First-principles data

monoclinic Bi4As3Se (Pm) by PBEsol → theoretical band gap 0.00 eV
monoclinic FePd2Ni (P2/m) by MN15-L → theoretical band gap 0.00 eV
β-GaS (P63/mmc), +2.25% shear strain between [11-20] and [1-100] by LC-ωPBE → theoretical band gap 7.03 eV [measured: unstrained GaS (P63/mmc): band gap = 2.5 eV]
rhombohedral LiAg2PCl6 (R3), biaxial ε∥ = -3%, (0001) plane by EV93 → theoretical band gap 3.08 eV
AlSeCl (Pmmn) by HSE06+D3 (remark: doubtful: two programs disagree under rev-vdW-DF2) → theoretical band gap 2.13 eV
monoclinic Zr2Se3Te (C2/m), ε_[010] = +1%, uniaxial by rev-vdW-DF2 → theoretical band gap 0.00 eV
monoclinic MnFe5CoGe (P2/m), biaxial ε∥ = +1%, (100) plane by HISS → theoretical band gap 0.00 eV
orthorhombic Au4In (Imma), with the lattice vectors of Pt4In by HSE06 → theoretical band gap 0.00 eV
rhombohedral CaS2C2O6F6 (R-3), biaxial ε∥ = -2.4%, (0001) plane by evGW@r²SCAN → theoretical band gap 11.28 eV
BaCaMg4P4 (Cmme) by LMBJ → theoretical band gap 1.23 eV
tetragonal Re3FePdNi3 (P4mm) by PBEsol+DMFT → theoretical band gap 0.00 eV
α-Sr2CrO4 (I4/mmm), spins 120° spiral by PBEsol → theoretical band gap 0.00 eV [measured: Sr2CrO4 (I4/mmm): band gap = 0.3 eV (film, in-plane optical conductivity)]
Co4PtSi5 (P4/m) by HISS → theoretical band gap 0.00 eV
2H delafossite copper aluminum dioxide, ε_[11-20] = +2.4%, uniaxial by DD-r²SCANH → theoretical band gap 3.81 eV
orthorhombic Hf3SnO8 (Cmmm) by PBEsol → theoretical band gap 2.05 eV
triclinic Na2AlGaSSe3 (P1) by r²SCAN0 → theoretical band gap 4.48 eV
tetragonal MgCdPbHgSe4 (I-4), at 1.5 GPa by HSE06 → theoretical band gap 1.67 eV
rhombohedral Fe6Co (R-3m) by HSE06 → theoretical band gap 0.00 eV
monoclinic auric chloride (P2_1/c), sheared by +3% between the [001] and [010] axes by HSE06+D3(BJ) → theoretical band gap 2.37 eV
Ca3RuFe2O9 (P4/mmm), on the lattice of Sr3RuFe2O9 by HSE06 → theoretical band gap 0.00 eV
tetragonal carbon dioxide (P4_2/mnm), at 2 GPa by DD-RSH-CAM → theoretical band gap 12.04 eV
tetragonal YPd5Al2 (I4/mmm) by MVS → theoretical band gap 0.00 eV
orthorhombic MnAl6, ε_[010] = -1.6%, uniaxial by HSE06 → theoretical band gap 0.00 eV [measured: unstrained MnAl6 (Cmcm): band gap = 0 eV (metallic, no gap)]
Sc2InGaN4 (Imm2) by HSE06 → theoretical band gap 2.74 eV
triclinic Ca2CrP3 (P-1), biaxial ε∥ = -3%, (001) plane by AM05 → theoretical band gap 0.00 eV
monoclinic CH7N7O4 (Pc), biaxial ε∥ = +1.5%, (001) plane by B3LYP → theoretical band gap 4.19 eV
trigonal Zr2Sn2S5Se3 (P3m1), at 4 GPa by HSE06+D3 → theoretical band gap 1.08 eV
tetragonal K2Mg2SbBi (I-4m2) by DD-PBE0 → theoretical band gap 1.33 eV
trigonal TiSn2Pt2Se10 (P3m1), ε_[1-100] = -1.2%, uniaxial by rev-vdW-DF2 → theoretical band gap 0.00 eV
rhombohedral Ga4AlN2Sb3 (R3m) by LDA → theoretical band gap 0.00 eV
tetragonal BST 50/50 (P4/mmm), biaxial ε∥ = -0.8%, (001) plane by HSE06 → theoretical band gap 3.24 eV [measured: Ba0.5Sr0.5TiO3 (alloy, Pm-3m): optical gap = 3.96 eV (film)]
tetragonal AgCuMgSiS4 (I-4) by HSE06 → theoretical band gap 2.77 eV